We ran BEEF-vdW on the (100) surface plane of NbTe4 [#124] (d_slab = 19.5 Å) and found that its E_surf is 0.19 J m⁻².
When a substitutional Ga impurity at the Zn site (site 3 of 3) in Ca2PdZn4Si3 [#115] (1 out of 12) is calculated with DFT (r2SCAN), the DOS within ~0.4 eV of EF is 0.273 states/eV per atom.
When a neutral H interstitial defect in ordered In0.8Ga0.2P [#82] (30-atom supercell, referenced to the pure elements) is calculated with r²SCAN+rVV10 (remark: doubtful: it includes the strain energy of another functional's geometry), the ΔEf is 1.97 eV.
When RhTeBr [#12] is calculated with r²SCAN+D3(BJ), the formation energy per atom is -0.63 eV per atom.
In experiments on undoped KTaO3 (cubic perovskite, Pm-3m), the band gap is 3.65 eV (77 K, second of two analyses of same data, Faraday effect). We ran hybrid DFT (HSE06) on a neutral H interstitial defect in cubic KTaO3 (40 atoms/cell) and found that its computed width of the largest electronic gap close to EF is 3.491 eV and its computed E_LUMO − E_HOMO is 0.000 eV.
When Sr2SnO4 (Cmce) is measured, the optical gap is 4.6 eV (roughly, at an unstated temperature, by optical absorption). When Sr2SnO4 [#55] is calculated with evGW@r²SCAN, the computed width of the largest electronic gap close to EF is 4.705 eV and the computed E_LUMO − E_HOMO is 4.705 eV.
We ran DFT (PBEsol) on a substitutional In impurity at the Ge site (site 2 of 2) in Ge2Si3C3 [#6] (1 out of 8) and found that its DOS within ~0.4 eV of EF is 0.126 states/eV per atom.
When Mn substituting for Ti in L12 TiIr3 [Pm-3m] (1 in 8) is calculated with vdW-DF-cx (remark: doubtful: it includes the strain energy of another functional's geometry), the energy of substitution is 2.49 eV.
We ran hybrid DFT (HSE06) on the (001) surface plane of Zr6NO2 [#58] (d_slab = 4.9 Å) and found that its electron work function is 3.03 eV.
We ran r²SCAN+rVV10 on Mg6SiO8 [#225] and found that its computed width of the largest electronic gap close to EF is 5.790 eV and its computed E_LUMO − E_HOMO is 5.790 eV.
We ran r²SCAN+SOC on a substitutional Ge impurity at the Nb site in Nb3Ir [#223] (1 out of 24) and found that its energy of substitution is 0.48 eV.
We ran DFT (PBEsol) on Ba2Mn2CoNiP4 [C222] and found that its DOS within ~0.4 eV of EF is 0.547 states/eV per atom, its GH is 62.02 GPa, its Hill-averaged Young's modulus is 153.3 GPa, its ω_max(Γ) of the simulation cell is 423.6 cm⁻¹, its formation energy referenced to the I-4m2 phases of BaMnCoP2 and BaMnNiP2 is -7.135 meV atom⁻¹ and its Poisson's ratio (Voigt–Reuss–Hill average) is 0.236.
When the (101) surface plane of Co3PdNi2 [#123] (d_slab = 9.8 Å) is calculated with HISS, the computed electronic band gap is 0.00 eV.
We ran DFT (PBEsol) on Li3Lu3SeS5 [#8] and found that its average volume per atom is 19.1 Å^3/atom.
When a neutral Ca-on-Sr antisite in SrCaPd4In2 [P-6m2] (32-atom cell, from the pure elements) is calculated with PET-OMat-S (machine-learned potential), the ΔEf is -0.02 eV.
We ran DFT (PBEsol) on Pt substituting for Pd in B2 PdCu [Pm-3m] (1 in 16) and found that its cell parameter a is 2.963 angstrom, its average bond length at the dopant site (8 nearest neighbors) is 2.567 angstrom and its ΔV_atom/V_atom is 0.089 %.